First-principles data

Formula	Symmetry	Case	Theory	Result	measured
V3Ni	Pm-3n	+1.2% biaxial strain in the (001) plane	r²SCAN	mass per unit volume 6.911 g cm⁻³; average distance from each atom to its closest neighbor 2.394 angstrom; shortest V nearest-neighbour distance 2.304 angstrom; longest V–neighbour distance in the first coordination sphere 2.869 angstrom; (001) out-of-plane strain -0.720 %	-
MgCo4In3	P4/mmm	-	r²SCAN	mass per unit volume 8.765 g cm⁻³; average distance from each atom to its closest neighbor 2.648 angstrom; lattice parameter along the a axis 4.326 angstrom; c lattice constant 6.121 angstrom; average of the 12 shortest interatomic distances from the In site 2.785 angstrom	-
C26H12Se8	P-1	-	rVV10	mass per unit volume 2.534 g cm⁻³; average distance from each atom to its closest neighbor 1.320 angstrom; lattice parameter along the a axis 6.394 angstrom; length of lattice vector b 13.52 angstrom; c lattice constant 15.28 angstrom; average of the 2 shortest interatomic distances from the Se site 1.904 angstrom	-
Ti8W	I4/mmm	-	GGA-PBEsol	mass per unit volume 6.369 g cm⁻³; average distance from each atom to its closest neighbor 2.712 angstrom; lattice parameter along the a axis 9.639 angstrom; c lattice constant 3.181 angstrom; average distance from the Ti site to its first coordination shell 2.907 angstrom	-
Nb2AlGa	F222	-	r²SCAN	mass per unit volume 7.042 g cm⁻³; average distance from each atom to its closest neighbor 2.537 angstrom	-
Mg2Hg2BeZn3S8	Pm	-	r²SCAN	mass per unit volume 4.479 g cm⁻³; average distance from each atom to its closest neighbor 2.326 angstrom; lattice parameter along the a axis 6.740 angstrom; length of lattice vector b 3.888 angstrom; c lattice constant 13.09 angstrom; conventional unit cell angle β 100.0 deg	-
KAg3HfTe4	P-43m	-	GGA-PBEsol	mass per unit volume 5.745 g cm⁻³; average distance from each atom to its closest neighbor 2.789 angstrom; lattice parameter along the a axis 6.723 angstrom; average of the 4 shortest interatomic distances from the K site 3.137 angstrom	-
Si3Bi4	P-43m	-	r²SCAN	mass per unit volume 6.968 g cm⁻³; average distance from each atom to its closest neighbor 2.727 angstrom; lattice parameter along the a axis 6.030 angstrom; average of the 3 shortest interatomic distances from the Bi site 2.727 angstrom	-
Au4MnNiGe2S8	Amm2	-	GGA-PBEsol	mass per unit volume 6.707 g cm⁻³; average distance from each atom to its closest neighbor 2.272 angstrom; lattice parameter along the a axis 7.611 angstrom; length of lattice vector b 7.517 angstrom; c lattice constant 11.28 angstrom; average of the 4 shortest interatomic distances from the Au site 2.464 angstrom	-
Mo6Pt7	R-3m	-	GGA-PBEsol	mass per unit volume 15.96 g cm⁻³; average distance from each atom to its closest neighbor 2.596 angstrom; lattice parameter along the a axis 5.105 angstrom; c lattice constant 26.84 angstrom; average distance from the Mo site to its first coordination shell 2.973 angstrom	-
LiAg2SbSe4	P-42m	-	GGA-PBEsol	mass per unit volume 4.215 g cm⁻³; average distance from each atom to its closest neighbor 2.575 angstrom; lattice parameter along the a axis 6.395 angstrom; c lattice constant 6.361 angstrom; average of the 4 shortest interatomic distances from the Sb site 2.506 angstrom	-
Sc4CuSeS2	P2/m	-	r²SCAN	mass per unit volume 4.293 g cm⁻³; average distance from each atom to its closest neighbor 2.623 angstrom; lattice parameter along the a axis 6.500 angstrom; length of lattice vector b 3.680 angstrom; c lattice constant 6.585 angstrom; conventional unit cell angle β 108.4 deg	-
Mg2Cd2ZnTe5	Cm	-	GGA-PBEsol	mass per unit volume 4.978 g cm⁻³; average distance from each atom to its closest neighbor 2.730 angstrom; lattice parameter along the a axis 14.96 angstrom; length of lattice vector b 4.510 angstrom; c lattice constant 11.08 angstrom; conventional unit cell angle β 119.3 deg	-
C15 yttrium dialuminide	-	-	GGA-PBEsol	mass per unit volume 3.987 g cm⁻³; average distance from each atom to its closest neighbor 2.919 angstrom; lattice parameter along the a axis 7.808 angstrom; average of the 16 shortest interatomic distances from the Y site 3.273 angstrom	density 3.933 g/cm³ (X-ray density), a = 7.863 Å (powder XRD)
Ni7Pb	P-6m2	-	GGA-PBEsol	mass per unit volume 10.84 g cm⁻³; average distance from each atom to its closest neighbor 2.478 angstrom; lattice parameter along the a axis 5.139 angstrom; c lattice constant 4.140 angstrom; average of the 12 shortest interatomic distances from the Pb site 2.590 angstrom	-
Zr3SnSe2Te6	P2/m	-	r2SCAN+rVV10	mass per unit volume 5.954 g cm⁻³; average distance from each atom to its closest neighbor 2.827 angstrom; lattice parameter along the a axis 9.615 angstrom; length of lattice vector b 3.925 angstrom; c lattice constant 9.737 angstrom; conventional unit cell angle β 92.95 deg	-